Computed values

When Dy7Ir2Te2 in Imm2 is calculated with r²SCAN, the atomic volume is 27 Å^3/atom.
When CsAlGeSe4 in I-4 is calculated with r2SCAN+rVV10, the atomic volume is 31 Å^3/atom.
When BaCu3Te3 in P4/nmm is calculated with r²SCAN, the atomic volume is 25 Å^3/atom.
We ran r²SCAN on NbB in Fm-3m and found that its atomic volume is 12 Å^3/atom. In experiments on NbB (Cmcm), the volume is 11.39 Å³/atom (diffraction).
We ran r²SCAN on wurtzite zinc telluride in P63mc and found that its atomic volume is 29 Å^3/atom. In experiments on it, the volume is 27.59 Å³/atom (diffraction).
We ran r²SCAN on NaCo(CO3)2 in R-3c and found that its atomic volume is 10 Å^3/atom.
When lithium metagermanate in Cc is calculated with r²SCAN, the atomic volume is 10 Å^3/atom. When Li2GeO3 (Cmc21) is measured, the volume is 10.66 Å³/atom (diffraction).
When LiCu in P4/mmm is calculated with r²SCAN, the atomic volume is 12 Å^3/atom.
We ran r2SCAN+D4 on Cd2OF2 in I-42d and found that its atomic volume is 15 Å^3/atom.
When TiB2O5 in Amm2 is calculated with r2SCAN+rVV10, the atomic volume is 10 Å^3/atom.
When Rb2NaBiCl6 in Fm-3m is calculated with r2SCAN+rVV10, the atomic volume is 30 Å^3/atom.
When Ce5Sm2O13 in R3m is calculated with r²SCAN, the atomic volume is 14 Å^3/atom.
We ran r²SCAN on lanthanum sulfide bromide in P-62m and found that its atomic volume is 26 Å^3/atom.
We ran r2SCAN+rVV10 on LiBe2(BO3)F2 in Ccc2 and found that its atomic volume is 13 Å^3/atom.
When BaGe(BO3)2 in R-3 is calculated with r²SCAN, the atomic volume is 12 Å^3/atom.
We ran r2SCAN+rVV10 on Na2Be3Al2F14 in P1 and found that its atomic volume is 13 Å^3/atom.
When KNaTa2S4 in P-3m1 is calculated with r²SCAN, the atomic volume is 19 Å^3/atom.
We ran r2SCAN+D4 on GeSb3Te5I in R3m and found that its atomic volume is 33 Å^3/atom.
We ran r²SCAN on NaZnInTe3 in Cc and found that its atomic volume is 35 Å^3/atom.
When SnPO3F3 in P2/c is calculated with r2SCAN+rVV10, the atomic volume is 14 Å^3/atom.
When LiIn2Sb in P4/mmm is calculated with r²SCAN, the atomic volume is 24 Å^3/atom.
When K2O2 in P63/mmc is calculated with r2SCAN+rVV10, the atomic volume is 17 Å^3/atom. Experimentally, K2O2 (Cmce) has a volume of 19.10 Å³/atom (diffraction).
We ran r2SCAN+rVV10 on MoB2O6 in Cm and found that its atomic volume is 12 Å^3/atom.
We ran r2SCAN+rVV10 on Pb2PoSe in R-3m and found that its atomic volume is 32 Å^3/atom.